DFT results

C [#227], +1% biaxial strain in the (111) plane by non-SCC DFTB (tight binding) → atomic volume 6 Å3/atom [measured: unstrained C (Fd-3m): volume = 5.67 Å³/atom (diffraction)]